First-principles data

Task: estimate the optB88-vdW result for ω-titanium (-1.5% uniaxial strain parallel to [0001]).
Answer: atomic volume 16.6 Å3/atom
Measurements on unstrained Ti (P63/mmc) find a volume of 17.64 Å³/atom (diffraction).

Q: What does r²SCAN+D3(BJ) give for hafnium disulfide (R3̄m) (under 1.5 GPa)?
A: The atomic volume is 21.8 Å3/atom.

Task: estimate the PBEsol result for B₂InN₄Sc (I4̄2m).
Answer: atomic volume 9.6 Å3/atom

Task: estimate the HSEsol result for C₄Ge₂Si₅Ta (P3m1).
Answer: atomic volume 13.3 Å3/atom

Task: estimate the MACE-MPA-0+D3(BJ) (machine-learned potential) result for Cu₃LiO₂ (P2).
Answer: atomic volume 12.5 Å3/atom

Task: estimate the HSE06 result for AlCu₄Ta (F4̄3m).
Answer: atomic volume 13.4 Å3/atom

Task: estimate the PBEsol result for Cl₈InK₂Tl (I4̄) (under 2 GPa).
Answer: atomic volume 26.8 Å3/atom

Q: What does r²SCAN give for T′-phase lanthanum cuprate ((110) plane strained biaxially by +3%)?
A: The atomic volume is 15.0 Å3/atom.
When unstrained La2CuO4 (Cmce) is measured, the volume is 13.58 Å³/atom (diffraction).

Q: What does PET-OMat-S (machine-learned potential) give for monoclinic lanthanum niobate (remark: doubtful)?
A: The atomic volume is 14.5 Å3/atom.
Measurements on it find a volume of 13.95 Å³/atom (diffraction).

Task: estimate the PBEsol result for HfLiTi (P4/nmm).
Answer: atomic volume 18.9 Å3/atom

Task: estimate the optPBE-vdW result for SiSn (P-4m2).
Answer: atomic volume 28.0 Å3/atom

Q: What does PBEsol+D3(BJ) give for chalcopyrite silver aluminum sulfide ((001) plane strained biaxially by +1.2%)?
A: The atomic volume is 20.4 Å3/atom.
As measured, unstrained AgAlS2 (I-42d) has a volume of 20.80 Å³/atom (diffraction).

Task: estimate the r²SCAN result for hafnium diantimonide (I4/mcm).
Answer: atomic volume 23.9 Å3/atom
In experiments on HfSb2 (Pnnm), the volume is 24.00 Å³/atom (diffraction).

Q: What does PBEsol give for Cu₃Rh₆Si₂Sn (Immm)?
A: The atomic volume is 13.0 Å3/atom.

Task: estimate the TM result for CdK₂O₂ (I4/mmm).
Answer: atomic volume 21.0 Å3/atom
When CdK2O2 (Pbcn) is measured, the volume is 19.20 Å³/atom (diffraction).

Q: What does LDA give for FeGeRhRu (F4̄3m)?
A: The atomic volume is 12.8 Å3/atom.